crystal & space group & system & observed & theory & volume per atom [Å³/atom] \\
\hline
VNbCO & P3m1 & - & - & AM05 & 10 \\
B2 MgPd & - & - & volume 15.19 Å³/atom (diffraction) & PET-OMat-S (machine-learned potential) & 16 \\
sphalerite ZnSe & - & ε$_{biax}$ = -2.4% in the (001) plane & unstrained ZnSe (F-43m): volume 22.55 Å³/atom (diffraction) & SevenNet-0 (machine-learned potential) & 23 \\
wurtzite InN & P6$_{3}$mc & - & volume 15.39 Å³/atom (diffraction) & r2SCAN meta-GGA & 16 \\
rock-salt ZrN & Fm-3m & at 7.5 GPa & ZrN (Fm-3m) at ambient pressure: volume 11.99 Å³/atom (diffraction) & DFT (PBEsol) & 11 \\
AgAl & P2/m & - & AgAl (R-3m): volume 17.18 Å³/atom (diffraction) & DFT (PBEsol) & 16 \\
SrMg2Sb2 & P-3m1 & - & volume 29.96 Å³/atom (diffraction) & DFT (PBEsol) & 30 \\
LaYO$_{3}$ & P3m1 & under an applied pressure of 1.5 GPa & - & PET-MAD-S 1.6 (machine-learned potential) & 15 \\
CaAg & P4/mmm & - & CaAg (Cmcm): volume 27.22 Å³/atom (diffraction) & DFT (PBEsol) & 24 \\
RbO$_{3}$Cl & R3m & - & volume 17.51 Å³/atom (diffraction) & PBE+D3(BJ) & 18 \\
BN & F-43m & - & volume 5.91 Å³/atom (diffraction) & r2SCAN meta-GGA & 6 \\
HfZr$_{3}$C$_{4}$ & P4/mmm & - & - & PET-MAD-S 1.6 (machine-learned potential) & 13 \\
NaTaP$_{2}$ & R$\bar{3}$m & - & - & r2SCAN meta-GGA & 19 \\
GaAlN2 & R-3m & - & - & PET-OMat-S (machine-learned potential) & 9 \\
NaNCO & R3m & +2% biaxial strain in the (11-20) plane & unstrained NaNCO (R3m): volume 13.93 Å³/atom (diffraction) & PET-OMat-S (machine-learned potential) & 15 \\
ZrWC$_{2}$ & P$\bar{6}$m2 & - & - & r2SCAN meta-GGA & 11 \\
rock-salt LiH & - & - & volume 8.16 Å³/atom (diffraction) & DFT (PBEsol) & 8 \\
KLaO$_{2}$ & R$\bar{3}$m & - & volume 18.49 Å³/atom (diffraction) & WC & 18 \\
β-HgS & F$\bar{4}$3m & - & volume 25.05 Å³/atom (diffraction) & LAK & 28 \\
Al & Fm-3m & at 3 GPa & Al (Fm-3m) at ambient pressure: volume 16.41 Å³/atom (diffraction) & MEAM (force field) & 16 \\
wurtzite BeSe & - & - & - & r2SCAN meta-GGA & 17 \\
InSc2N3 & P3m1 & - & - & PET-OMAD-S (machine-learned potential) & 15 \\
YTaO4 & I-4m2 & - & YTaO4 (P2/c): volume 12.25 Å³/atom (diffraction) & MACE-MPA-0 (machine-learned potential) & 15 \\
CaZn2P2 & P-3m1 & - & volume 19.31 Å³/atom (diffraction) & DFT (PBEsol) & 19 \\
half-Heusler HfPtGe & F$\bar{4}$3m & - & - & DFT (PBEsol) & 19 \\
GaBAs2 & P-4m2 & +2.4% biaxial strain in the (001) plane & - & DFT (PBE) & 19 \\
ZrTi$_{2}$N$_{3}$ & P$\bar{3}$m1 & - & - & r2SCAN meta-GGA & 10 \\
β-LiAl & Fd$\bar{3}$m & ε_[111] = -1.5%, uniaxial & - & r2SCAN meta-GGA & 16 \\
cristobalite-like GeSe$_{2}$ & I$\bar{4}$2d & - & - & DFT (PBE) & 30 \\
VWCN & R3m & - & - & DFT (PBEsol) & 10 \\
face-centered cubic Ir & - & - & volume 14.15 Å³/atom (diffraction) & DFT (PBEsol) & 14 \\
LaCuSe2 & R-3m & - & LaCuSe2 (P21/c): volume 23.06 Å³/atom (diffraction) & MACE-MPA-0 (machine-learned potential) & 34 \\